{"compound": "FeSeO", "space_group": "P2_1/c", "method": "PBEsol", "volume [Å³ per atom]": 11.6}
{"compound": "Fe3PtPd4", "space_group": "Pmmm", "method": "PET-OMat-S (machine-learned potential)", "volume [Å³ per atom]": 14.3}
{"compound": "Ga2Al4N3As3", "space_group": "P3m1", "method": "PBEsol", "volume [Å³ per atom]": 16.3}
{"compound": "Sr2Pd3ZnGe4", "space_group": "P-4m2", "system": "-0.5% uniaxial deformation along [001]", "method": "HSE06", "volume [Å³ per atom]": 19.9}
{"compound": "C2H6Cd", "space_group": "P2_1/c", "method": "rVV10", "volume [Å³ per atom]": 10.5}
{"compound": "YCo3B2", "space_group": "P6/mmm", "method": "r²SCAN", "volume [Å³ per atom]": 10.7, "experiment": "volume = 11.01 Å³/atom (diffraction)"}
{"compound": "SrCaPb", "space_group": "Pnma", "method": "r²SCAN", "volume [Å³ per atom]": 35.8, "experiment": "volume = 35.84 Å³/atom (diffraction)"}
{"compound": "SrPtGa", "space_group": "P2_13", "method": "PBEsol", "volume [Å³ per atom]": 24.7}
{"compound": "Ag2HgSiSe2Te2", "space_group": "Fmm2", "method": "r²SCAN", "volume [Å³ per atom]": 28.8}
{"compound": "AlGa5N5As", "space_group": "P3m1", "system": "under 3 GPa pressure", "method": "rev-vdW-DF2", "volume [Å³ per atom]": 12.8}
{"compound": "Zn2Si2PSb2As", "space_group": "C2", "system": "+4.5% (001) biaxial strain", "method": "PBEsol", "volume [Å³ per atom]": 24.7}
{"compound": "MnCo2Ge", "space_group": "Fm-3m", "method": "HSE06", "volume [Å³ per atom]": 11.7}